Formula; Symmetry; System; lab value; Method; Remark; Result
MgCdZn2O4; Amm2; +1.5% shear strain between [001] and [010]; -; LDA; -; theoretical smallest valence-to-conduction band gap at the same k-point 0.609 eV
SnSiO4; Cmmm; uniaxial strain ε = -1% along [100]; -; MACE-MPA-0 (machine-learned potential); -; "strain-induced change in total energy 1.247 meV/atom; uniaxial stress (+ tensile, − compressive) -3.909 GPa"
CuNi; P-6m2; -; -; GGA-PBEsol; -; magnetic moment 0.06 Bohr magnetons per atom
Ta3Al3N8; Pm; -; -; PET-OMat-S+D3(BJ) (machine-learned potential); -; minimum optical phonon frequency ω_min at the Γ point (imaginary modes negative) 37.93 cm^-1
Ge2N2O; Cmc21; (100) biaxial strain, ε = +2.4%; -; GGA-PBE; doubtful; strain-induced change in total energy 9.198 meV/atom
SnTi2Pb3O9; P4/mmm; -; -; PBEsol+U; -; effective mass of electrons 0.77 m₀
sodium ferrite; C2/m; -; NaFeO2 (phase not stated): density 4.05 g/cm³; GGA-PBEsol; -; "cell parameter a 5.328 angstrom; lattice parameter c 5.588 angstrom; D_calc 4.426 g/cm³; lattice parameter β (conventional cell) 108.9 °; minimum first-shell distance around Na 2.353 angstrom; longest Na–X distance (X = first-shell neighbor) 2.371 angstrom"
TiSrO2Se; Pmm2; -; -; LDA; doubtful; effective mass of electrons 0.43 m₀
ZrFe2SrO6; P4/mmm; at 9 gigapascals; -; SevenNet-0 (machine-learned potential); -; mean atomic volume 11.1 Å³/atom
Lu3GaO6; R3; -; -; SevenNet-l3i5 (machine-learned potential); -; ΔEf -3.16 eV per atom
Cs2IrCl3I3; R3m; -; -; GGA-PBE; -; "D_calc 4.426 g/cm³; average nearest-neighbor distance 2.806 angstrom; cell parameter a 7.987 angstrom; mean distance between the iridium site and the 6 closest atoms 2.527 angstrom"
CoSr2TeO6; I4/m; -; CoSr2TeO6 (P21/c): ordered moment 2.25 μB (for Co, 4 K, neutron powder diffraction); HSE; -; maximum local spin moment 2.591 μ_B